Calculated properties

compound & space group & case & method & result & experiment \\
\hline
Ti$_3$Hf$_2$C$_2$N$_3$ & No. 139 & P$_\text{C}$ defect, 25% P & DFT-PBE & lattice constant a 3.228 Å; lattice constant c 22.12 Å; mean distance from the doped site to its 6 nearest neighbours 2.343 Å; change in volume per atom 5.903 % & - \\
TiSn$_2$Se$_6$ (titanium tin selenide) & No. 164 & - & PBE+D3(BJ) & lattice constant a 3.742 Å; lattice constant c 17.80 Å & - \\
ScInN$_2$ (scandium indium nitride) & - & (11-20)-oriented slab, about 7 Å thick & DFT-PBE & lattice constant a 5.552 Å; lattice constant b 6.168 Å; mean distance to the nearest neighbour 2.069 Å; height between the outermost atoms 5.453 Å & - \\
YSc4N5 & R-3m & C substituting for N (site 2 of 3), 1 in 15 & DFT-PBEsol & lattice constant a 3.225 Å; lattice constant c 39.42 Å; mean distance from the doped site to its 6 nearest neighbours 2.283 Å; change in volume per atom 0.771 % & - \\
Ca3CTe & Pm-3m & As substituting for Te, 25% As & DFT-PBE & lattice constant a 4.986 Å; mean distance from the doped site to its 12 nearest neighbours 3.460 Å; change in volume per atom -2.220 % & - \\
GeSi2C2Sn & P3m1 & - & DFT-PBE & lattice constant a 3.524 Å; lattice constant c 8.816 Å & - \\
alpha-LiMgP & - & As$_\text{P}$ defect, 1 in 16 & DFT-r2SCAN & lattice constant a 5.989 Å; mean distance from the doped site to its 8 nearest neighbours 2.626 Å; change in volume per atom 0.637 % & - \\
intermetallic Mg$_5$Cd & No. 12 & - & DFT-PBE & lattice constant a 5.484 Å; lattice constant b 9.509 Å; lattice constant c 10.26 Å & - \\
ScAsSeTe$_2$ & - & atomically thin sheet & DFT-PBE & lattice constant a 4.008 Å; mean distance to the nearest neighbour 2.823 Å; height between the outermost atoms 6.654 Å; mean distance from As to its 6 nearest neighbours 2.857 Å & - \\
CaF2-type NiSi$_2$ & - & - & DFT-PBE & lattice constant a 5.443 Å & a = 5.406 Å (cubic Fm-3m, diffraction) \\
WMn$_2$B$_4$ (tungsten manganese boride) & No. 71 & - & DFT-PBE & lattice constant a 3.015 Å; lattice constant b 3.090 Å; lattice constant c 12.84 Å; density 9.358 g/cm³; mean distance to the nearest neighbour 1.968 Å; shortest distance between two atoms 1.794 Å & - \\
Mg$_2$CdZn$_3$O$_6$ (magnesium cadmium zinc oxide) & No. 156 & Ga$_\text{Cd}$ defect, 1 in 4 & DFT-PBE & lattice constant a 3.102 Å; lattice constant c 15.15 Å; mean distance from the doped site to its 6 nearest neighbours 2.135 Å; change in volume per atom -0.220 % & - \\
Na$_2$PtH$_6$ (sodium platinum hydride) & No. 225 & Li$_\text{Na}$ defect, 1 in 8 & DFT-r2SCAN & lattice constant a 7.186 Å; mean distance from the doped site to its 12 nearest neighbours 2.485 Å; change in volume per atom -2.467 % & - \\
zinc-blende CdSe & F-43m & - & DFT-PBE & lattice constant a 6.202 Å; density 5.328 g/cm³; mean distance to the nearest neighbour 2.686 Å; shortest distance between two atoms 2.686 Å & a = 6.05 Å (sphalerite, 298 K), density = 5.57 g/cm³ (sphalerite) \\
HfSe2 & P-3m1 & P substituting for Se, under -3% of biaxial strain in the (0001) plane, 5.56% P & PBE+D3(BJ) & lattice constant a 3.604 Å; lattice constant c 6.091 Å; mean distance from the doped site to its 3 nearest neighbours 2.526 Å; change in volume per atom -0.718 % & - \\
W2Mo2STe7 & Pm & - & rev-vdW-DF2 & lattice constant a 6.035 Å; lattice constant b 3.489 Å; lattice constant c 14.01 Å & - \\
Sn$_2$SiGe$_3$ & No. 156 & Sb$_\text{Sn}$ defect (next to 4 Sn), 1 in 12 & DFT-PBE & lattice constant a 4.220 Å; mean distance from the doped site to its 4 nearest neighbours 2.832 Å; change in volume per atom 0.355 % & - \\
In$_3$Al$_2$As$_4$Sb & No. 8 & - & DFT-PBEsol & lattice constant a 7.355 Å; lattice constant b 4.247 Å; lattice constant c 17.63 Å & - \\
Ta2NbN3 & Cm & C substituting for N (next to 1 Nb and 5 Ta), 5.56% C & DFT-PBEsol & lattice constant a 7.654 Å; lattice constant b 2.933 Å; lattice constant c 5.830 Å; mean distance from the doped site to its 6 nearest neighbours 2.216 Å; change in volume per atom 0.242 % & - \\
MoFeGa$_2$Ge$_2$ (molybdenum iron gallium germanide) & No. 115 & - & DFT (LDA) & lattice constant a 3.971 Å; lattice constant c 5.776 Å; density 7.958 g/cm³; mean distance to the nearest neighbour 2.496 Å; mean distance from Mo to its 12 nearest neighbours 2.658 Å & - \\
PbSnSTe & No. 160 & - & DFT-PBEsol & lattice constant a 4.302 Å; lattice constant c 20.99 Å; density 7.191 g/cm³; mean distance to the nearest neighbour 2.969 Å; shortest distance between two atoms 2.889 Å & - \\
MgZn$_3$O$_4$ (magnesium zinc oxide) & No. 38 & - & DFT-PBEsol & lattice constant a 3.261 Å; lattice constant b 7.785 Å; lattice constant c 7.789 Å; density 4.777 g/cm³; mean distance to the nearest neighbour 1.943 Å; shortest distance between two atoms 1.938 Å & - \\
sinoite (Si$_2$N$_2$O) & - & As$_\text{O}$ defect, 1 in 6 & DFT-PBE & lattice constant a 9.232 Å; lattice constant b 5.540 Å; lattice constant c 4.888 Å; mean distance from the doped site to its 2 nearest neighbours 2.293 Å; change in volume per atom 2.659 % & - \\
AlSb (aluminum antimonide) & - & Si$_\text{Sb}$ defect in a sheet, 1 in 18 & DFT-PBEsol & lattice constant a 3.353 Å; height between the outermost atoms 6.334 Å; mean distance from the doped site to its 3 nearest neighbours 2.634 Å; change in area per atom -3.578 % & - \\
MgZn$_4$O$_5$ (magnesium zinc oxide) & No. 8 & N$_\text{O}$ defect (site 5 of 5), 6.67% N & DFT-r2SCAN & lattice constant a 10.69 Å; lattice constant b 3.217 Å; lattice constant c 7.885 Å; mean distance from the doped site to its 4 nearest neighbours 1.946 Å; change in volume per atom 0.000 % & - \\
Si & No. 12 & Ga$_\text{Si}$ defect (site 2 of 4), 3.12% Ga & DFT-r2SCAN & lattice constant a 13.91 Å; lattice constant b 3.836 Å; lattice constant c 6.335 Å; mean distance from the doped site to its 4 nearest neighbours 2.423 Å; change in volume per atom 0.402 % & - \\
GaAl2As3 & Imm2 & Si substituting for Al, 10% Si & DFT-PBEsol & lattice constant a 4.011 Å; lattice constant b 12.10 Å; lattice constant c 5.666 Å; mean distance from the doped site to its 4 nearest neighbours 2.404 Å; change in volume per atom -0.331 % & - \\
Hf3ZrO8 & P-4m2 & - & DFT-r2SCAN & lattice constant a 3.571 Å; lattice constant c 10.37 Å & - \\
ZnSiCS & No. 160 & - & PBE+D3(BJ) & lattice constant a 3.472 Å; lattice constant c 17.71 Å; density 3.704 g/cm³; mean distance to the nearest neighbour 1.953 Å; mean spacing of the layers 5.904 Å & - \\
B$_6$P$_5$As & No. 8 & - & DFT-r2SCAN & lattice constant a 10.73 Å; lattice constant b 3.234 Å; lattice constant c 9.150 Å; β of the conventional cell 115.2 ° & - \\
Tl$_2$Ga$_2$Se$_3$Te & No. 156 & Mg$_\text{Tl}$ defect (next to 3 Te and 1 Tl), 25% Mg & PBE+D3(BJ) & lattice constant a 3.951 Å; lattice constant c 16.36 Å; mean distance from the doped site to its 4 nearest neighbours 2.764 Å; change in volume per atom -3.129 % & - \\
Si2GeSn & Cm & - & DFT-PBE & lattice constant a 15.35 Å; lattice constant b 4.111 Å; lattice constant c 9.815 Å & - \\